DFT results

SrBe(OH)4 in P21; r2SCAN+rVV10; volume per atom: 8.7 Å^3/atom [experimental value: SrBe(OH)4 (I41/acd): volume = 9.79 Å³/atom (293 K, diffraction)]
SrHgO2 in P63/mmc; GGA-PBE; volume per atom: 20.9 Å^3/atom [experimental value: SrHgO2 (P3221): volume = 20.14 Å³/atom (diffraction)]
LuAg2Zn in Fm-3m; r²SCAN; volume per atom: 18.6 Å^3/atom
Li5Ge2 in Immm; GGA-PBE; volume per atom: 18.2 Å^3/atom
EuPtSi in P213; GGA-PBE; volume per atom: 22.2 Å^3/atom
Li3FeF6 in P21/c; r2SCAN+U; volume per atom: 9.8 Å^3/atom
Fe3VO6 in C2/m; r2SCAN+U; volume per atom: 11.0 Å^3/atom
ZnTh2HfP2N8 in P1; r²SCAN; volume per atom: 13.6 Å^3/atom